Simulation summary

At the PW91 level, a neutral As-on-Ga antisite in zinc-blende GaAs (space group F-43m) (54-atom cell) (remark: doubtful) shows a M_tot per cell of 0.249 Bohr magnetons and a largest local magnetic moment (spin contribution) of 0.040 Bohr magnetons. According to SevenNet-l3i5 (machine-learned potential), a neutral Al antisite on the Sb site in cubic aluminum antimonide (32-atom cell, Al-rich) has a formation enthalpy of 1.15 eV. At the DFT (PBE) level, the (010) Ge2BiSbTe5 surface (space group Cm) (12.1 Å film) (remark: doubtful: it includes the strain energy of another functional's geometry) shows a surface energy σ of 0.16 J m⁻². According to DFT (r2SCAN), a neutral Cr vacancy in MgCr2O4 (space group I41/amd) (28-atom cell) has an avg. 1NN radial relaxation around the defect (+ outward, − inward) of 0.175 Å and a maximum host-atom displacement of 0.251 Å. According to GFN1-xTB (tight binding), Co2NiPtSi8 (space group P2/m) has a cell volume per atom of 14.9 Å³/atom. According to PBE+D3(BJ), CuSnO2 (space group P4mm) has a cell volume per atom of 15.3 Å³/atom. At the DFT (PBEsol) level, the (10-10) HfTi2N3 surface (space group P-3m1) (7.9 Å film) shows an average nearest-neighbour interatomic distance of 2.018 Å, a film thickness t from the outermost nuclear positions of 6.753 Å and a shortest interatomic distance of 1.942 Å. At the DFT (PBEsol) level, the (100) yttrium nickel borocarbide surface (space group I4/mmm) (5.3 Å film) shows an E_vac − EF of 4.15 eV. According to DFT (PBEsol), the (010) surface of Ga2S2Se (space group Cc) (13.1 Å film) has an E_vac − E_VBM of 6.04 eV. According to DFT (PBEsol), ScGa3O6 (space group Cm) has a computed VBM–CBM gap of 2.78 eV. At the DFT (PBE) level, the (100) E-phase TiNiSi surface (9.2 Å film) shows a surface energy σ of 2.66 J m⁻². At the DFT (PBE) level, the (110) L10 NiPt surface (15.4 Å film) shows an electronic DOS in a window of about ±0.2 eV centered on the Fermi energy of 1.530 states/eV per atom, a spin polarization around the Fermi energy of -54.25 % and a largest local magnetic moment (spin contribution) of 0.801 Bohr magnetons. According to DFT (LDA), a neutral interstitial B atom in C15 ZrZn2 (24-atom cell) has an electronic DOS in a window of about ±0.4 eV centered on the Fermi energy of 0.770 states/eV per atom. At the DFT (PBE) level, a neutral Si-on-C antisite (3-fold site) in WSiC2 (space group P63mc) (32-atom cell, from the pure elements) shows a formation enthalpy of 2.63 eV. According to r2SCAN+D3(BJ), a neutral Sb interstitial in rhombohedral Sb2Te3 (space group R-3m) (35-atom cell) has a computed gap between the highest occupied and lowest unoccupied levels of 0.000 eV. According to MACE-MPA-0+D3(BJ) (machine-learned potential), a substitutional B dopant in BC8 carbon (1 in 32) has an energy of substitution of 0.73 eV. According to PBEsol+D3(BJ), a sheet of CdZnCl4 (space group C2/m) (2 layers) has a cleavage energy Ecl of 0.40 J m⁻². According to DFT (PBE), a (001)-oriented film of cobalt (about 12 Å thick, with Cu for the outermost Co) has an electronic DOS in a window of about ±0.2 eV centered on the Fermi energy of 1.023 states/eV per atom, a spin polarization around the Fermi energy of -68.76 % and a largest local magnetic moment (spin contribution) of 1.758 Bohr magnetons. At the DFT (LDA) level, MgZnSe2 (space group R3m) shows a cell length a of 4.041 Å and a unit-cell edge length c of 19.94 Å. At the PBE+D3 level, InGaS3 (space group R3c) shows an elastic stiffness coefficient c44 of 9.62 GPa, a VRH Poisson's ratio of 0.392, a longitudinal sound speed in the polycrystalline material of 4.672 km s⁻¹, a vt (polycrystal) of 1.968 km s⁻¹ and a θD from the mean sound velocity of 242.4 K. According to DFT (r2SCAN), Ta2NbSi6 (space group C222) has an electronic DOS in a window of about ±0.4 eV centered on the Fermi energy of 0.289 states/eV per atom. According to PET-OMat-S (machine-learned potential), TaNS (space group P4/nmm) has a Hill-averaged shear modulus GH of 84.22 GPa, a polycrystalline Young's modulus (Hill) of 221.6 GPa, an elastic stiffness coefficient c11 of 311.0 GPa, an elastic stiffness coefficient c12 of 153.1 GPa, an elastic stiffness coefficient c13 of 127.9 GPa and an elastic stiffness coefficient c33 of 366.8 GPa. At the DFT (PBE) level, PtPdGeSi (space group Pmn21) (remark: doubtful: it includes the strain energy of another functional's geometry) shows a heat of formation of -0.49 eV per atom. According to DFT (r2SCAN), the (111) α-aluminum surface (9.3 Å film) has an E_vac − EF of 4.06 eV. When it is measured, the work function is 4.24 eV (fcc, (111) face).